DFT results

When YLuO3 (space group Pnma) is calculated with DD-PBE0, the theoretical smallest direct gap is 6.732 eV.
We ran GGA-PBEsol on PtNiGa (space group P6_3/mmc) and found that its lowest optical phonon at the zone centre (negative if imaginary) is 85.03 cm⁻¹.
We ran GGA-PBEsol on HfV4 (space group C2/m) (constrained to the HfNb4 lattice) and found that its mean distance to the nearest neighbour is 2.586 Å and its mean distance from the V site to its 14 nearest neighbours is 3.043 Å.
When AlClBrI (space group P21/m) is calculated with rVV10, the volume is 34.5 Å³/atom.
We ran HSE06+D3 on H2HgNCl (space group Pmma) (uniaxial [010] strain of +1%) and found that its theoretical smallest direct gap is 3.977 eV.
We ran GGA-PBEsol on HgMn3Se3Te (space group P3m1) (remark: not the ground state) and found that its shear modulus (Hill average) is 11.84 GPa, its Young's modulus (Hill average) is 32.77 GPa, its elastic constant C11 is 64.29 GPa, its elastic constant C12 is 41.06 GPa, its elastic constant C13 is 37.26 GPa and its elastic constant C33 is 62.02 GPa.
When 1T-TaSe2 (space group P-3m1) is calculated with r²SCAN+D3(BJ), the lattice constant a is 3.482 Å, the lattice constant c is 6.279 Å, the density is 8.538 g/cm³ and the mean distance to the nearest neighbour is 2.590 Å. In the lab, it shows a = 3.48 Å (CdI2 type) and a density of 8.569 g/cm³ (1T).
We ran HSE on delafossite AgAlO2 (space group R-3m) (+1.6% biaxial strain parallel to (10-10)) and found that its theoretical band gap is 2.64 eV. In experiments on unstrained AgAlO2 (R-3m), the optical gap is 3.6 eV (powder, diffuse reflectance).
We ran r²SCAN on NaLiTe (space group P4/nmm) and found that its density is 3.491 g/cm³, its mean distance to the nearest neighbour is 2.919 Å, its lattice constant a is 4.517 Å, its lattice constant c is 7.345 Å and its mean distance from the Na site to its 9 nearest neighbours is 3.330 Å.
We ran GGA-PBEsol on K2CdBr2Cl2 (space group C2/m) and found that its lowest optical phonon at the zone centre (negative if imaginary) is 49.95 cm⁻¹.
We ran r²SCAN on BaBiBS4 (space group C2/m) and found that its mean electronic relative permittivity is 5.805 and its long-wavelength refractive index (mean over directions) is 2.409.
When Hf3S4Se2 (space group P3m1) is calculated with MACE-MPA-0+D3(BJ) (machine-learned potential), the energy of formation is -1.59 eV/atom.
We ran GGA-PBEsol on KRbLaBiSe4 (space group P2/m) and found that its volume is 31.5 Å³/atom.
We ran HSE12 on LaCoNiP2 (space group I-4m2) (+2% biaxial strain in (001), no Poisson relaxation) (remark: doubtful: it relaxed to a cell whose proportions differ from the given one's by over 8%) and found that its theoretical band gap is 0.00 eV.
When Ba2AuP (space group R3m) is calculated with LDA (remark: doubtful: it includes the strain energy of another functional's geometry), the energy of formation is -0.77 eV/atom.
When Rb3GaP2O8 (space group C2/m) is calculated with GGA-PBEsol, the shear modulus (Hill average) is 34.44 GPa, the Young's modulus (Hill average) is 89.02 GPa, the Poisson's ratio (Hill average) is 0.292, the longitudinal speed of sound in a polycrystal is 5.199 km/s and the transverse speed of sound in a polycrystal is 2.816 km/s.
We ran GGA-PBEsol on Ga3AlP3Sb (space group Amm2) and found that its volume is 22.1 Å³/atom.
We ran r²SCANh+SOC on CaInAlTe4 (space group P4/nbm) and found that its theoretical smallest direct gap is 1.587 eV.
When CsCO3 (space group R-3c) is calculated with r²SCAN, the energy of formation is -1.44 eV/atom.
We ran HSE12s on TiMo2Ru (space group Immm) and found that its theoretical band gap is 0.00 eV.
We ran optPBE-vdW on Y2Au2Ga (space group Cmmm) and found that its volume is 22.7 Å³/atom.
When LuSbSe (space group I4/mmm) is calculated with SevenNet-0 (machine-learned potential), the bulk modulus is 58 GPa.
We ran PBEsol+U on BaNbBiO6 (space group P312) and found that its volume is 16.4 Å³/atom.
We ran MS-B86bl on Co7Ge (space group Fm-3m) and found that its net moment is 1.37 μB/atom.
We ran GGA-PBEsol on LaPdAsF (space group P4/nmm) and found that its elastic constant C33 is 136.4 GPa, its elastic constant C44 is 61.67 GPa, its Poisson's ratio (Hill average) is 0.325, its longitudinal speed of sound in a polycrystal is 4.507 km/s, its transverse speed of sound in a polycrystal is 2.295 km/s and its elastic Debye temperature is 293.7 K.
We ran GGA-PBEsol on Ga5P4Sb (space group R3m) and found that its bulk modulus is 74 GPa.
When Pt2AgAu (space group P2/m) is calculated with rev-vdW-DF2, the density of states within about 0.2 eV of the Fermi level is 0.505 states/eV per atom and the mean Fermi velocity is 6.115 10⁵ m/s.
When Zn3HgS4 (space group P-43m) is calculated with GGA-PBEsol, the energy of formation is -0.66 eV/atom.
We ran r²SCAN on Cu2NiO2 (space group P-3m1) (remark: doubtful) and found that its lowest optical phonon at the zone centre (negative if imaginary) is 35.60 cm⁻¹.
When TaMoRu2Au2 (space group Amm2) is calculated with vdW-DF-C09 (remark: doubtful: it includes the strain energy of another functional's geometry), the energy of mixing from TaRuAu and MoRuAu in the I4mm structure is 13.70 meV/atom.
We ran PET-MAD-S 1.6 (machine-learned potential) on Fr2RbH3 (space group I4/mmm) and found that its volume is 31.7 Å³/atom.
We ran mTASK on MgVO3 (space group Cmcm) (+0.8% biaxial strain parallel to (100)) and found that its largest spin moment on one atom is 1.146 μB.